Calculated properties

formula, space group, case, functional, remark, result, measured
GeO4Sr2, "I4/mmm, No. 139", "biaxial ε_∥ = +1%, (001) plane", HSEsol, -, theoretical bandgap 4.34 eV, -
GaGe5 (gallium germanide), "P-6m2, No. 187", -, SevenNet-l3i5 (machine-learned potential), -, wavenumber of the lowest-lying optical phonon at the Brillouin zone centre (negative if imaginary) -43.98 cm^-1, -
ZnNb2B6 (zinc niobium boride), "P6/mmm, No. 191", -, PET-OMat-S (machine-learned potential), -, G_H 138.5 GPa; VRH-averaged elastic modulus E 347.1 GPa; elastic stiffness coefficient c11 476.1 GPa; elastic stiffness coefficient c12 98.53 GPa; elastic stiffness coefficient c13 158.4 GPa; elastic stiffness coefficient c33 335.7 GPa, -
MgO3Si, "R32, No. 155", external pressure of 8 GPa, HSE, -, theoretical smallest direct gap 7.811 eV, "MgO3Si (enstatite, Pbca) at ambient pressure: band gap = 8.8 eV (300 K, normal-incidence specular reflectance)"
AlGa2NP2, "Imm2, No. 44", "biaxial ε_∥ = -3%, (001) plane", GGA-PBEsol, -, volume 16.1 A^3/atom, -
CdAl2 intermetallic, "Fm-3m, No. 225", -, HSE12+SOC, without LO-TO splitting, highest-frequency Γ mode without LO–TO splitting 212 cm^-1, -
MgAuPtAl intermetallic, "F-43m, No. 216", -, HSEsol, -, theoretical bandgap 0.00 eV, -
α-PbO2-type O2Sn, "Pbcn, No. 60", -, DFT-LDA, -, volume 11.5 A^3/atom, O2Sn (P42/mnm): volume = 11.91 Å³/atom (diffraction)
Be4CN8Si3, "C2, No. 5", -, r²SCAN, -, volume 8.1 A^3/atom, -
TiMoAgAl intermetallic, "Pmmm, No. 47", -, SevenNet-0 (machine-learned potential), doubtful: it relaxed to a cell whose proportions differ from the given one's by over 8%, G_H 32.34 GPa; VRH-averaged elastic modulus E 89.50 GPa; isotropic Poisson ratio (VRH) 0.384; isotropic aggregate V_P 4.827 km/s; transverse wave speed c_T in a polycrystalline solid 2.098 km/s; elastic Debye temperature θ_D 281.5 K, -
AgI6InNaY, "R3, No. 146", "biaxial ε_∥ = +2%, (0001) plane", rev-vdW-DF2, -, theoretical bandgap 2.28 eV, -
ordered CuAlSe0.5S1.5, "C2, No. 5", "+2% [010] uniaxial strain, lateral dimensions fixed", PET-OMAD-S (machine-learned potential), -, wavenumber of the lowest-lying optical phonon at the Brillouin zone centre (negative if imaginary) 68.84 cm^-1, -
Ca2PtH4, I4/mmm, -, LAK, -, average electron effective mass 0.22 m_0, -
Ag3Au3O4 (silver gold oxide), "R-3m, No. 166", -, SevenNet-l3i5 (machine-learned potential), -, elastic stiffness coefficient c44 5.04 GPa; maximum zone-centre vibrational frequency of the computational cell 549.5 cm^-1; mixing energy relative to Au3O2 and Ag3O2 in the R-3m structure -0.173 meV per atom; isotropic Poisson ratio (VRH) 0.409; isotropic aggregate V_P 2.421 km/s; transverse wave speed c_T in a polycrystalline solid 0.948 km/s, -
Ag2In intermetallic, "R3m, No. 160", -, r²SCAN, -, DOS within ~0.2 eV of E_F 0.324 states/eV per atom; direction-averaged Drude plasma frequency 8.136 eV; ab-plane unscreened plasma frequency 8.066 eV; c-axis unscreened plasma energy 8.276 eV; direction-averaged ρλ 9.952 10⁻¹⁶ Ω m²; ρλ perpendicular to the c-axis 9.803 10⁻¹⁶ Ω m², -
Ba2Se3 (barium selenide), "P-1, No. 2", -, RPA@r2SCAN, doubtful: it includes the strain energy of another functional's geometry, formation energy -1.84 eV per atom, -
Ni2Te (nickel telluride), "Cmcm, No. 63", -, HSE12, -, theoretical bandgap 0.00 eV, -
PtIr intermetallic, "Pmmn, No. 59", -, PET-OMAD-S (machine-learned potential), -, volume 14.5 A^3/atom, -
ZnBiI (zinc bismuth iodide), "Cmcm, No. 63", -, r2SCAN+D3(BJ), -, formation energy -0.38 eV per atom, -
CGeSi6, "P3m1, No. 156", "under biaxial strain of +1.5% in the (0001) plane, other dimensions fixed", GFN1-xTB (tight binding), -, E_strained − E_unstrained 6.427 meV per atom; average in-plane stress (σ_xx + σ_yy)/2 (tensile > 0) 3.539 GPa, -
LaAlTa2O8 (lanthanum aluminum tantalum oxide), "Imm2, No. 44", -, PET-OMat-S (machine-learned potential), -, G_H 47.06 GPa; VRH-averaged elastic modulus E 127.3 GPa; isotropic Poisson ratio (VRH) 0.353; isotropic aggregate V_P 5.539 km/s; transverse wave speed c_T in a polycrystalline solid 2.639 km/s; elastic Debye temperature θ_D 371.8 K, -
Sr2Hf3S8 (strontium hafnium sulfide), "C2/m, No. 12", external pressure of 2 GPa, r²SCAN, -, lattice constant a 14.12 angstrom; lattice parameter b 7.475 angstrom; c lattice constant 6.426 angstrom; theoretical density 4.992 g/cm^3; avg. NN distance r_NN 2.562 angstrom; minimum first-shell distance around S 2.471 angstrom, -
ordered Ba0.5Sr0.5MoO4, "I-4m2, No. 119", -, GGA-PBEsol, -, formation energy -2.60 eV per atom, -
MnNiIrSn, Pmmm, -, GGA-PBEsol, -, wavenumber of the lowest-lying optical phonon at the Brillouin zone centre (negative if imaginary) 110.0 cm^-1, -